With rVV10, we obtain for C₉H₆AuClN₃PS₃ (P-1, No. 2) a cell volume per atom of 14 Å³/atom. In the lab, it shows a volume of 14.03 Å³/atom (100 K, diffraction). Calculations on RaSrCaFeS₆ (F-43m, No. 216) with DFT (PBEsol) yield a cell volume per atom of 23 Å³/atom. With DFT (PBEsol), we obtain for SrTi2HfO6 (P4/mmm) (at 2 GPa) a cell volume per atom of 11 Å³/atom. With rev-vdW-DF2, we obtain for Cu₄Sb₄Se₃STe₄ (Pm, No. 6) (-3% isotropic strain within the (001) plane) a cell volume per atom of 25 Å³/atom.